First-principles data

In the lab, AgGaO2 (Pna21) shows a volume of 13.59 Å³/atom (293 K, diffraction). We ran r2SCAN+U+rVV10 on 2H-AgGaO2 in P63/mmc, #194 and found that its average volume per atom is 11.8 Å³/atom.